DFT results

HSE06 gives Hg$_4$SeS$_3$ (Pmn2$_1$, no. 31) a computed band gap E$_g$ of 0.3 eV. HSE06 gives Bi$_6$TeO$_{12}$ (R$\bar{3}$, no. 148) a computed direct gap E$_g$^dir of 3.73 eV. r2SCAN predicts that spinel-type beryllium phosphorus nitride has a CBM effective mass of 0.48 m_e. r2SCAN predicts that MAX-phase Ti$_2$GeC (spin-orbit: if heavy) has a logarithmic moment ω$_{log}$ of the Eliashberg spectral function at the r2SCAN level, after any spin-orbit correction of 24.6 meV, a defect-free London length λ$_L$ calculated with r2SCAN, including the spin-orbit correction if any of 49 nm, a clean-limit coherence length (r2SCAN, with any SOC correction) of 2860 nm and a λ⟨ω²⟩ (r2SCAN, with any SOC correction) of 466 meV². optB86b-vdW gives CaIn$_2$F$_8$ (P2$_1$/c, no. 14) a net spin moment of 0.0 Bohr magnetons per atom. r²SCAN+rVV10 predicts that Y$_{10}$Ga$_3$Te$_3$ (P$\bar{6}$2m, no. 189) has a heat of formation of -0.9 eV/atom. r2SCAN predicts that ζ-Ti$_4$N$_3$ has a degree of current spin polarization (negative when minority-spin dominated) of 0.00 %, a smallest principal plasma frequency of 3.29 eV, a maximum plasma frequency over all directions of 3.96 eV, a resistivity–mean free path product of 13.7 10⁻¹⁶ Ω m², a resistivity–mean free path product along the most favorable axis of 11.3 10⁻¹⁶ Ω m² and a ρ$_{0λ}$ along the worst transport axis of 15.2 10⁻¹⁶ Ω m². an optimally tuned hybrid (PBE-based) predicts that In3AlSb4 (P-43m) has a tuned short-range Fock exchange fraction α of 26.5 % and a spatial spread of the Wannier orbital on which the hybrid functional is tuned of 4.38 Å². r2SCAN gives Ca$_4$SiO$_6$ (R$\bar{3}$c, no. 167) a r2SCAN phonon thermal conductivity in the a direction at 300 K from Boltzmann transport theory of 5.53 W/m-K, a κ$_{ph}$(300 K) parallel to b from the Peierls–Boltzmann equation at the r²SCAN level of 5.53 W/m-K, a c-axis κ$_{lat}$ at 300 K from first-principles Boltzmann transport (r²SCAN) of 7.52 W/m-K, a cutoff MFP giving half of the total lattice thermal conductivity at 300 K by the BTE with the r2SCAN meta-GGA of 21.2 nm, a lattice contribution to the thermal conductivity at 300 K (directional average, single isotope per element, r2SCAN + BTE) of 6.24 W/m-K and a Γ$_{4ph}$/Γ$_{total}$ of heat-carrying phonons at 300 K (r2SCAN, BTE) of 5.5 %. r²SCAN0 gives Ba$_3$Lu$_4$O$_9$ (R32, no. 155) a computed direct gap E$_g$^dir of 5.76 eV, a calculated density of 8.11 g/cm^3 and a decomposition energy (negative if stable) of 10 meV/atom. In experiments on Ba3Lu4O9 (R3), the band gap is 5.64 eV (powder, diffuse reflectance). Boltzmann equation in the hybrid HSE06, with Hg's mass set to 65.4 predicts that HgZn2Se3 (Cc) (temperature: 300, mass of: Hg, mass: 65.4) has a proportion of lattice thermal conductivity due to interband phonon tunnelling at 300 K (Boltzmann transport, HSE06, modified mass for one element) of 4.23 %, a HSE06-BTE ratio of four-phonon to total scattering for heat-conducting modes at T = 300 K, with the mass of one atomic species altered of 22.5 %, a 50% heat accumulation mean free path Λ$_{50}$ at 300 K from the Boltzmann transport equation (HSE06, mass substitution on one element) of 106.2 nm, a κ$_{lat}$(300 K) along the a axis from the BTE with HSE06 force constants and mass substitution on one element of 4.85 W/m-K, a κ$_{ph}$,b (300 K, HSE06 BTE, modified mass for one atomic species) of 4.38 W/m-K and a c-axis lattice thermal conductivity κ$_l$ at T = 300 K from Boltzmann transport with the HSE06 hybrid functional and a modified mass for one element of 4.70 W/m-K. phonons alone in PBEsol, at 300 K predicts that Zr$_2$SbO$_2$ (I4/mmm, no. 139) has an electron mean free path at 300 K of 7.5 nm.